| Formula | Space group | Theory | Remark | Formation enthalpy [eV/atom] | measured |
|---|---|---|---|---|---|
| Li₂ScInO₄ | I-4m2 | SevenNet-0 (machine-learned potential) | - | -2.4 | - |
| NaNbO₃ | R3c | r2SCAN | doubtful: it includes the strain energy of another functional's geometry | -2.7 | NaNbO3 (orthorhombic perovskite, Pbcm): formation enthalpy = -1299 kJ/mol (powder, 298 K, oxide melt solution calorimetry with thermochemical cycle) |
| Al4Ga2As3I3 | Cm | PBEsol+D3(BJ) | doubtful: it includes the strain energy of another functional's geometry | -0.2 | - |
| GeSi₅ | P3m1 | revTPSS | doubtful: it includes the strain energy of another functional's geometry | 0.0 | - |